Simulation summary

Sr2Zr5N8 (Cm), (30-2) surface; r2SCAN (remark: may be polar); specific surface energy: 1.3 J/m2
Sc2Mg2Zr4Nb2Al9 (P-6m2); r2SCAN; V/N: 18 Å³/atom
SrPtO3 (Cmcm); r2SCAN; density ρ: 8.82 g/cm³; energy relative to competing phases: -8 meV/atom; cohesive energy: 4.92 eV per atom
Hf12Ta5WSi12 (P4/m), spin polarization neglected; r2SCAN; formation enthalpy: -0.8 eV per atom
Li3Cu2Al3Se6I2 (I-43m); r2SCAN+rVV10; V/N: 23 Å³/atom
Th3Be2GaSi4 (P-3m1), (0001) slab; r2SCAN; specific surface energy: 0.3 J/m2
La4Ni3Au (Pmm2); r2SCAN; magnetic moment per atom: 0.0 μB per atom
Ir3Zn (P63/mmc); r2SCAN; magnetic moment per atom: 0.0 μB per atom
ZrSb2 (Pnma), (210) surface, slab: large; r2SCAN; H adsorption energy (r2SCAN): -0.06 eV; N adsorption energy (r2SCAN): 0.36 eV; difference in adsorption energies (H minus N) at the r²SCAN level: -0.42 eV
CsHf10CoZn3Bi4 (P4mm); r2SCAN; V/N: 25 Å³/atom
In2GaAlAs4 (R3m); r2SCAN+rVV10; formation enthalpy: -0.4 eV per atom
Li2WO4 (Fd-3m), (100) surface; r2SCAN; specific surface energy: 0.5 J/m2
Zr3Bi2P2 (R-3m); r2SCAN+D4; formation enthalpy: -1.0 eV per atom
Tl(IO3)(SeO4) (P-1); r2SCAN+rVV10; K_0: 20 GPa
Sn3O2F2 (Cmc21); r2SCAN+rVV10; formation enthalpy: -1.8 eV per atom
2H-MoS2 (P63/mmc); rev-vdW-DF2; V/N: 18 Å³/atom; vs expt.: volume = 17.86 Å³/atom (diffraction)